crystal; space group; system; experiment; functional; remark; result
VCoSi; F-43m, no. 216; Pd substitutional on Co (Pd_Co), 25% Pd substitution; -; optB86b-vdW; -; "computed widest gap near the Fermi level 0.560 eV; computed gap between filled and empty levels 0.000 eV"
Cu2Al3; P-3m1, no. 164; neutral native Cu interstitial (Cu_i), 45-site supercell; -; DFT-PBE; -; density of states within about 0.4 eV of the Fermi level 0.272 states/eV per atom
SnGe5N8; Pm; -; -; MS2; doubtful; hole mass (harmonic mean over directions) 4.517 m_e
RbNbSe3; Pm; neutral Rb vacancy, 30-atom cell; -; DFT-PBEsol; -; "mean outward shift of the defect site's first shell of neighbours -0.021 Å; largest shift of a host atom 0.081 Å"
(11-20)-oriented GaAlNP surface; P3m1, no. 156; film thickness 3.5 Å; -; DFT-PBEsol; -; surface energy 0.47 J/m2
perovskite calcium ruthenium trioxide; -; -; a = 5.533, b = 7.663, c = 5.357 Å (powder X-ray diffraction, on the paper's own axes); DFT (r2SCAN); -; "lattice constant a 5.539 Å; lattice constant b 7.662 Å; lattice constant c 5.341 Å; density 5.542 g/cm³; mean distance to the nearest neighbour 2.051 Å; shortest distance between two atoms 1.986 Å"
Zr3GeO8; Cmmm; Sb substituting for Zr (site 1 of 2), 1 in 12; -; DFT-PBEsol; -; substitution energy 6.66 eV
ThHfPd6; P63/mmc; -; -; MACE-MPA-0 (machine-learned potential); -; "elastic constant C44 53.75 GPa; highest zone-centre vibration of the computed cell 187.7 cm⁻¹; energy of mixing from ThPd3 and HfPd3 in the P63/mmc structure 41.16 meV/atom; Poisson's ratio (Hill average) 0.333; longitudinal speed of sound in a polycrystal 4.457 km/s; transverse speed of sound in a polycrystal 2.229 km/s"